First-principles data

Calculations on Sr2BN2Cl in Pnma with r²SCAN yield an average volume per atom of 19.9 A^3/atom. Experiment gives it a volume of 19.87 Å³/atom (diffraction).
With GGA-PBE, we obtain for CoNbO4 in C2/m, no. 12 an average volume per atom of 12.0 A^3/atom. Measurements on it find a volume of 11.76 Å³/atom (diffraction).
With r²SCAN+rVV10, we obtain for KNb3O8 (potassium triniobate) in Pmmn, no. 59 an average volume per atom of 15.4 A^3/atom. Experimentally, KNb3O8 (Cmcm) has a volume of 14.91 Å³/atom (diffraction).
Calculations on Co5S4Br2 in P-4m2 with r²SCAN+rVV10 yield an average volume per atom of 20.1 A^3/atom.
With r²SCAN, we obtain for Na7Re2N7 in P1, no. 1 an average volume per atom of 16.6 A^3/atom.
Calculations on FeAu(CO3)2 in P-1, no. 2 with r²SCAN yield an average volume per atom of 11.8 A^3/atom.
Calculations on Li2MgS2 in P42/mcm with r²SCAN yield an average volume per atom of 20.3 A^3/atom.
With HSE, we obtain for AgAuSe2 in P2_1/c, no. 14 an average volume per atom of 23.4 A^3/atom.
Calculations on Na2CoFe2O5 in Pc, no. 7 with r²SCAN yield an average volume per atom of 13.3 A^3/atom.
Calculations on YFeCo in Imma, no. 74 with GGA-PBEsol yield an average volume per atom of 15.1 A^3/atom.
Calculations on YNiRuSi2 in I-4m2, no. 119 with r²SCAN yield an average volume per atom of 15.6 A^3/atom.
With r²SCAN+U+rVV10, we obtain for FeNbI6 in P1, no. 1 an average volume per atom of 36.1 A^3/atom.